DFT results

zirconium pentatelluride (ZrTe₅) (space group Cmcm, no. 63) by HSE06 -> theoretical band-gap energy 0.00 eV [experiment: optical gap = 0.07 eV (single crystal, sample B, sample-dependent absorption onset, optical conductivity)]
InIrS₃ (space group Pna2₁, no. 33) by HSE06 -> theoretical band-gap energy 1.60 eV
MnRh₂TiTe₂ (space group I-42d, no. 122) by r2SCAN -> theoretical band-gap energy 0.38 eV
AlCrN₂ (space group R-3m, no. 166) by HSE06 -> theoretical band-gap energy 3.53 eV
Ag₃Sb (space group Pmmn, no. 59) by PBEsol -> theoretical band-gap energy 0.00 eV [experiment: Ag3Sb (phase not stated): band gap = 0 eV (metallic, no gap)]
KNaPb₂Se₃ (space group Cc, no. 9) by HSE06 -> theoretical band-gap energy 1.84 eV
Rb7K3Cl10 (space group Cm) by HSE06 -> theoretical band-gap energy 5.77 eV
KAuBr₂ (space group Pnma, no. 62) by HSE06 -> theoretical band-gap energy 4.22 eV
Sr₂BiScO₆ (space group Fm-3m, no. 225) by DD-r²SCANH with spin-orbit coupling -> theoretical band-gap energy 5.03 eV
CaMg₂TeO₆ (space group R3, no. 146) by DD-r²SCANH with spin-orbit coupling -> theoretical band-gap energy 6.44 eV
PaTcP (space group P63/mmc) by PBEsol -> theoretical band-gap energy 0.00 eV
Sr₃Cu₂AuAs₃ (space group Cmcm, no. 63) by r²SCAN+rVV10 -> theoretical band-gap energy 0.08 eV
calcium hafnate (CaHfO₃) (space group R3c, no. 161) by r²SCANh -> theoretical band-gap energy 6.22 eV
La₄Co₄O₁₁ (space group Pm, no. 6) by r²SCAN+U -> theoretical band-gap energy 0.87 eV
BaZn(CO₃)₂ (space group R-3, no. 148) by PBE0 -> theoretical band-gap energy 6.67 eV
BaMnSbF (space group P4/nmm, no. 129) by PBE -> theoretical band-gap energy 0.59 eV
SrTeO3 (space group R3m) by HSE06 -> theoretical band-gap energy 2.31 eV
Sr₂Ti₃O₈ (space group C2/m, no. 12) by an optimally tuned hybrid with spin-orbit coupling -> theoretical band-gap energy 5.05 eV
Li₅BiI₂ (space group P6₃mc, no. 186) by r²SCAN+rVV10 -> theoretical band-gap energy 1.67 eV
Li3VO4 (space group I-42m) by HSE06 -> theoretical band-gap energy 5.77 eV [experiment: Li3VO4 (Pmn21): optical gap = 3.87 eV (single crystal, UV-visible transmission edge)]
rubidium calcium chloride (RbCaCl₃) (space group Cmcm, no. 63) by HSE06 -> theoretical band-gap energy 6.76 eV
Mg₂Co₂O(OH)₇ (space group P1, no. 1) by r2SCAN -> theoretical band-gap energy 1.26 eV
octalithium silicate (Li₈SiO₆) (space group P6₃cm, no. 185) by HSE06 -> theoretical band-gap energy 6.46 eV
SrAgAs (space group P6₃/mmc, no. 194) by HSE06 -> theoretical band-gap energy 0.34 eV